Calculated properties

Within DFT (PBEsol), Al substituting for Zn (site 2 of 2) in MgZn2O3 (space group Imm2) (under +1% of biaxial strain in the (100) plane ({110} on the underlying cubic axes), 25% Al) is found to have a unit-cell parameter a of 3.210 Å, a lattice parameter b of 3.274 Å, a c of 13.66 Å, a mean distance between the dopant and its 4 nearest neighbours of 1.810 Å and a volume change per atom of -0.088 %.

Within r2SCAN meta-GGA, LiCoSc2 (space group Fm-3m) is found to have a unit-cell parameter a of 6.414 Å.

Within r2SCAN meta-GGA, SnPb2Si3Ge6 (space group P31m) is found to have a unit-cell parameter a of 7.192 Å and a c of 6.906 Å.

Within DFT (PBEsol), Sb substituting for Si (site 2 of 2) in α-Si3N4 (space group P31c) (1 in 12) is found to have a unit-cell parameter a of 7.973 Å, a c of 5.666 Å, a mean distance between the dopant and its 4 nearest neighbours of 2.024 Å and a volume change per atom of 4.538 %.

Within DFT (PBEsol), a S-for-N substitution (next to 1 Al, 1 Ga and 4 Sc) in ScGaAlN3 (space group I4mm) (6.67% S doping, -2% biaxial strain in the (001) plane) is found to have a unit-cell parameter a of 2.987 Å, a c of 13.57 Å, a mean distance between the dopant and its 6 nearest neighbours of 2.354 Å and a volume change per atom of 5.587 %.

rock-salt InSe (space group Fm-3m) was studied in DFT (PBE), where its unit-cell parameter a equals 5.920 Å.

Within DFT (PBEsol), Co3Ge2 (space group P-6m2) is found to have a unit-cell parameter a of 3.873 Å, a c of 4.794 Å, a crystallographic density D_x of 8.587 g/cm^3, an average nearest-neighbor distance ⟨d_NN⟩ of 2.303 Å and a shortest interatomic distance d_min of 2.236 Å.

Within DFT (PBEsol), a B-for-C substitution (site 2 of 2) in 4H-silicon carbide (substituted fraction x = 1/16) is found to have a unit-cell parameter a of 3.087 Å, a c of 10.17 Å, a mean distance between the dopant and its 4 nearest neighbours of 1.946 Å and a volume change per atom of 1.356 %.

A Ge-for-Si substitution (site 1 of 5) in SnSi5C6 (space group Cm) (substituted fraction x = 1/10) was studied in r2SCAN meta-GGA, where its unit-cell parameter a equals 16.52 Å, its lattice parameter b equals 3.172 Å, its c equals 5.509 Å, its mean distance between the dopant and its 4 nearest neighbours equals 1.969 Å and its volume change per atom equals 1.233 %.

WMoSe4 (space group P-3m1) was studied in rev-vdW-DF2, where its unit-cell parameter a equals 3.303 Å and its c equals 26.13 Å.

tellurium (space group C2) was studied in r2SCAN+D3(BJ), where its unit-cell parameter a equals 7.733 Å, its lattice parameter b equals 4.468 Å, its c equals 5.937 Å, its crystallographic density D_x equals 6.198 g/cm^3, its average nearest-neighbor distance ⟨d_NN⟩ equals 2.851 Å and its mean Te–neighbor distance (2 nearest neighbors) equals 2.851 Å. Experimentally, Te (rhombic) has a density of 6.24 g/cm³ (293 K).

Within DFT (PBEsol), a La-for-Sr substitution in Sr2TiReO6 (space group Fm-3m) (substituted fraction x = 1/8) is found to have a unit-cell parameter a of 7.852 Å, a mean distance between the dopant and its 12 nearest neighbours of 2.737 Å and a volume change per atom of 0.093 %.

CuInTe2 (space group P-4m2) was studied in PBE+D3(BJ), where its unit-cell parameter a equals 4.280 Å, its c equals 5.823 Å, its crystallographic density D_x equals 6.750 g/cm^3, its average nearest-neighbor distance ⟨d_NN⟩ equals 2.802 Å and its average layer spacing d_avg equals 5.823 Å. In experiments on CuInTe2 (chalcopyrite, I-42d), the density is 6 g/cm³.

Within DFT (PBE), Mg4TeSe3 (space group R3m) (with -3% equibiaxial strain parallel to (0001) in the ordered crystal's frame) is found to have a unit-cell parameter a of 4.197 Å and a c of 43.46 Å.

Within DFT (PBEsol), GaAl5P6 (space group Pm) is found to have a unit-cell parameter a of 6.688 Å, a lattice parameter b of 3.866 Å and a c of 9.460 Å.

Within PBE+D3(BJ), a S-for-Se substitution (next to 2 Hf and 1 Ta) in HfTaSe2Te2 (space group Pm) (substituted fraction x = 1/8) is found to have a unit-cell parameter a of 6.317 Å, a lattice parameter b of 3.642 Å, a c of 6.347 Å, a mean distance between the dopant and its 3 nearest neighbours of 2.507 Å and a volume change per atom of -0.553 %.

HfTiVN3 (space group P3m1) was studied in DFT (PBEsol), where its unit-cell parameter a equals 3.039 Å and its c equals 7.301 Å.

Within DFT (PBE), a Zn-for-B substitution in calcite-type gallium borate (substituted fraction x = 1/8) is found to have a unit-cell parameter a of 4.692 Å, a c of 14.45 Å, a mean distance between the dopant and its 3 nearest neighbours of 1.796 Å and a volume change per atom of 3.038 %.

A Ba-for-Sr substitution in Sr2ZrTiO6 (space group I4/m) (substituted fraction x = 1/6) was studied in r2SCAN meta-GGA, where its unit-cell parameter a equals 5.682 Å, its c equals 8.122 Å, its mean distance between the dopant and its 12 nearest neighbours equals 2.881 Å and its volume change per atom equals 1.225 %.

Within r2SCAN meta-GGA, Al substituting for Sn (next to 4 Sn) in Sn3Si7 (space group I-4m2) (6.67% Al) is found to have a unit-cell parameter a of 4.028 Å, a c of 29.34 Å, a mean distance between the dopant and its 4 nearest neighbours of 2.611 Å and a volume change per atom of -0.781 %.

LiLu2Pt (space group Fm-3m) was studied in r2SCAN meta-GGA, where its unit-cell parameter a equals 6.854 Å, its crystallographic density D_x equals 11.39 g/cm^3, its average nearest-neighbor distance ⟨d_NN⟩ equals 2.968 Å and its shortest interatomic distance d_min equals 2.968 Å.

W2MoS6 (space group P1) was studied in PBE+D3(BJ), where its unit-cell parameter a equals 3.156 Å, its lattice parameter b equals 6.296 Å and its c equals 8.352 Å.

Within DFT (PBE), Si3CGe2 (space group P3m1) is found to have a unit-cell parameter a of 3.672 Å and a c of 18.51 Å.

Si substituting for Sb in MgAgSb (space group F-43m) (1 in 8) was studied in r2SCAN meta-GGA, where its unit-cell parameter a equals 6.449 Å, its mean distance between the dopant and its 4 nearest neighbours equals 2.645 Å and its volume change per atom equals -2.618 %.

A Sb-for-Bi substitution (site 1 of 3) in Bi3V3N8 (space group Pm) (substituted fraction x = 1/6) was studied in DFT-LDA, where its unit-cell parameter a equals 7.483 Å, its lattice parameter b equals 3.276 Å, its c equals 8.678 Å, its mean distance between the dopant and its 3 nearest neighbours equals 2.100 Å and its volume change per atom equals -0.157 %.

Within DFT (PBEsol), θ-aluminum oxide is found to have a unit-cell parameter a of 11.81 Å, a lattice parameter b of 2.921 Å and a c of 5.637 Å. In the lab, Al2O3 (C2/m) shows a = 11.86, c = 5.63 Å (powder, X-ray diffraction, on the paper's own axes).

Within DFT (PBEsol), a Si-for-In substitution (next to 4 Sb) in In2AlAsSb2 (space group P3m1) (Si doping level: 12.5%) is found to have a unit-cell parameter a of 4.388 Å, a c of 10.81 Å, a mean distance between the dopant and its 4 nearest neighbours of 2.616 Å and a volume change per atom of -1.503 %.

Within r2SCAN meta-GGA, SrPbNb2O6 (space group Fm-3m) is found to have a unit-cell parameter a of 8.095 Å.

A (010) film of AuSe (about 8 Å thick) was studied in DFT (PBEsol), where its unit-cell parameter a equals 6.450 Å, its lattice parameter b equals 7.823 Å, its average nearest-neighbor distance ⟨d_NN⟩ equals 2.488 Å and its thickness excluding van der Waals radii equals 5.410 Å.

Nb substituting for Ti (site 1 of 2) in Ti2Si3C5 (space group P3m1) (16.7% Nb) was studied in DFT (PBE), where its unit-cell parameter a equals 3.186 Å, its c equals 13.23 Å, its mean distance between the dopant and its 4 nearest neighbours equals 2.036 Å and its volume change per atom equals 0.616 %.

A vanadium-for-Si substitution (site 3 of 3) in TaSiC2 (space group P3m1) (substituted fraction x = 1/9) was studied in DFT (PBEsol), where its unit-cell parameter a equals 3.237 Å, its c equals 16.14 Å, its mean distance between the dopant and its 4 nearest neighbours equals 2.003 Å and its volume change per atom equals 0.301 %.

alpha-titanium was studied in DFT (PBEsol), where its unit-cell parameter a equals 2.901 Å, its c equals 4.589 Å, its crystallographic density D_x equals 4.755 g/cm^3, its average nearest-neighbor distance ⟨d_NN⟩ equals 2.841 Å and its shortest interatomic distance d_min equals 2.841 Å. Measurements on Ti (P63/mmc) find a = 2.95, c = 4.68 Å (cph) and a density of 4.5 g/cm³ (wire).